crystal  symmetry  case  measured  theory  remark  cell volume per atom [A^3/atom]
C12H12S4  P21/c  -  volume = 10.66 Å³/atom (296 K, diffraction)  PET-MAD-S 1.6+D3(BJ) (machine-learned potential)  -  10.1
trigonal RbLiPtF6  P312  -  -  AM05  -  17.2
tetragonal GdAgOS  P4/nmm  -  -  DFT-r2SCAN  -  17.4
orthorhombic Co2Zn2AlSn  Amm2  -  -  DFT-r2SCAN  -  15.6
trigonal ordered Hf0.5Zr0.5SiC2  P3m1  -  -  r2SCAN-L  -  13.3
orthorhombic CoNi3Cu4  Cmm2  -  -  DFT-PBEsol  -  10.8
triclinic GaCl3 (gallium(III) chloride)  P-1  P = 2 GPa  GaCl3 (C2/m) at ambient pressure: volume = 29.31 Å³/atom (diffraction)  DFT (LDA)  doubtful  21.3
monoclinic SnTiPt2Se8  P2/m  -  -  rVV10  -  23.7
Pt5InGe  P4/mmm  -1.5% biaxial strain in the (001) plane  -  DFT-HSE06  -  16.0
orthorhombic SnPSe  Pnna  -  -  r2SCAN+rVV10  -  27.7
InAl2P3  C2/m  -  -  GFN1-xTB (tight binding)  -  23.8
orthorhombic TiWPtSi3  Amm2  -  -  DFT-r2SCAN  -  14.5
orthorhombic Cu2CdSiS4  Pmn2_1  P = 2.5 GPa  Cu2CdSiS4 (Pmn21) at ambient pressure: volume = 19.24 Å³/atom (diffraction)  DFT-r2SCAN  -  18.6
cubic PbTi2SnO6  Fm-3m  P = 8 GPa  -  DFT-PBEsol  -  11.5
cubic CsSrH3  Pm-3m  uniaxial [001] strain of +1%  -  PET-OMat-S (machine-learned potential)  -  23.5
monoclinic MoWCoNi2Si4  C2  C2-ordered, unlike-pair fraction 100%  -  DFT-PBEsol  -  13.8
Zr3HfCN3  P4/mmm  -  -  DFT-HSE06  -  12.0
tetragonal Au2CuSbS4  I-42m  -  -  DFT-PBEsol  -  21.6
Sc4IrCo  P4/mmm  -  -  MACE-MPA-0 (machine-learned potential)  -  19.6
cubic Mn3Si (trimanganese silicide)  Pm-3n  -  Mn3Si (Fm-3m): volume = 11.71 Å³/atom (diffraction)  HISS  doubtful  16.0
orthorhombic Y2Fe3CoGe4  C222  -  -  MACE-MPA-0 (machine-learned potential)  -  15.9
rhombohedral RbYIn2Br6  R3  (10-10) plane strained biaxially by +0.8%  -  DFT-PBEsol  -  38.3
orthorhombic CrNi3  Pmmm  -  -  DFT (LDA)  -  10.1
cubic AuCu  Pm-3m  -  AuCu (P4/mmm): volume = 14.39 Å³/atom (diffraction)  AM05  -  14.1
RbLiAg2Se2  C2/m  -  -  DFT-PBEsol  -  30.3
trigonal Ge3Sn8C  P3m1  (0001) plane strained biaxially by -3%  -  GFN1-xTB (tight binding)  -  27.3
rhombohedral Cd6S5Te  R3  -  -  DFT-HSE06  -  27.0
orthorhombic HfTi2Cu4Si4  Imm2  (010) plane strained biaxially by +1%  -  DFT-r2SCAN  -  14.1
cubic CmO2  Fm-3m  (111) plane strained biaxially by -1.5%  -  DFT-PBEsol  -  12.6
rhombohedral C5As4  R3c  -  -  rev-vdW-DF2  -  20.6
orthorhombic Zr2TaGe6  C222  -  -  DFT-PBEsol  -  16.9
Ti4CrMoNi2  P4/mmm  -  -  DFT-PBEsol  -  13.7